Computed values

HSE run on tetragonal manganous fluoride [I4/mmm] finished: calculated band gap = 5.30 eV; vs lab value: MnF2 (rutile, P42/mnm): band gap = 9.0 eV
PET-OMat-S (machine-learned potential) run on orthorhombic Cu2GeSe3 [Imm2], +2.25% uniaxial strain along [010] finished: volume = 22.5 Å³ per atom; vs lab value: unstrained Cu2GeSe3 (Cc): volume = 21.48 Å³/atom (293 K, diffraction)
HSE run on TiV2Cr [Fm-3m] (remark: without LO-TO splitting) finished: highest zone-center phonon = 255 cm⁻¹
vdW-DF-C09 run on tetragonal Sc3CoAg2 [P4/mmm] finished: density of states within about 0.2 eV of the Fermi level = 0.844 states/eV per atom, spin polarisation near the Fermi level = -0.24 %, largest spin moment on one atom = 0.529 μB
r2SCAN+rVV10 run on trigonal Nb2MoReS8 [P3m1] finished: volume = 18.8 Å³ per atom
r²SCAN run on monoclinic Li3AgH4Se4 [P2] finished: electron effective mass = 0.38 electron masses
PET-OMat-S (machine-learned potential) run on Ga4Al4P5As3 [Pmm2] finished: formation energy = -0.47 eV per atom
HSE run on YPtAu4 [F-43m] finished: formation energy = -0.47 eV per atom